Crystal  Symmetry  Method  Remark  Result  experimental value
FeCo3Ge  Cmcm  r²SCAN  -  largest atomic magnetic moment 3.02 μ_B; net magnetization 1.54 T; magnitude of the spin polarisation of the Fermi-level density of states 35 %; energy change from FM to the most stable non-FM ordering 116 meV per magnetic atom  -
Fe3S  I-4  r²SCAN  -  largest atomic magnetic moment 2.95 μ_B; net magnetization 2.00 T; magnitude of the spin polarisation of the Fermi-level density of states 67 %; energy change from FM to the most stable non-FM ordering 104 meV per magnetic atom  -
ZnNiGeO4  P4122  r2SCAN+U  -  largest atomic magnetic moment 1.68 μ_B; net magnetization 0.00 T; energy change from FM to the most stable non-FM ordering -3 meV per magnetic atom  -
Mn2VO5  Pnma  r2SCAN+U  -  largest atomic magnetic moment 4.17 μ_B; net magnetization 0.47 T; energy change from FM to the most stable non-FM ordering -6.4 meV per magnetic atom  -
Ti2VO5  Cmcm  r²SCAN  -  largest atomic magnetic moment 1.73 μ_B; net magnetization 0.00 T; magnitude of the spin polarisation of the Fermi-level density of states 0.00 %; energy change from FM to the most stable non-FM ordering -5 meV per magnetic atom  -
GdZnSn  P6_3/mmc  r²SCAN  -  largest atomic magnetic moment 7.12 μ_B; net magnetization 0.00 T; magnitude of the spin polarisation of the Fermi-level density of states 0.00 %; energy change from FM to the most stable non-FM ordering -8 meV per magnetic atom  -
Ba3NiTa2O9  P-3m1  r²SCAN  -  largest atomic magnetic moment 1.69 μ_B; net magnetization 0.00 T; energy change from FM to the most stable non-FM ordering -1 meV per magnetic atom  -
Ta2MnAl3  R-3m  r²SCAN  -  largest atomic magnetic moment 2.91 μ_B; net magnetization 0.00 T; magnitude of the spin polarisation of the Fermi-level density of states 0.00 %; energy change from FM to the most stable non-FM ordering -13 meV per magnetic atom  -
orthorhombic YVO3  -  PBE0  the magnetic order is undecided  largest atomic magnetic moment 1.51 μ_B  ordered moment = 1.72 μB (low-temperature perovskite phase (below 75 K), single crystal, for V, neutron diffraction magnetic refinement)
Na2MnGeO4  Pc  r2SCAN+U  -  largest atomic magnetic moment 4.04 μ_B; net magnetization 0.00 T; energy change from FM to the most stable non-FM ordering -1 meV per magnetic atom  -
Zn3MnS4  I-42m  r²SCAN  -  largest atomic magnetic moment 4.19 μ_B; net magnetization 0.00 T; energy change from FM to the most stable non-FM ordering -6 meV per magnetic atom  -
NiInF6  P-1  r²SCAN  -  largest atomic magnetic moment 0.87 μ_B; net magnetization 0.12 T; energy change from FM to the most stable non-FM ordering 68 meV per magnetic atom  -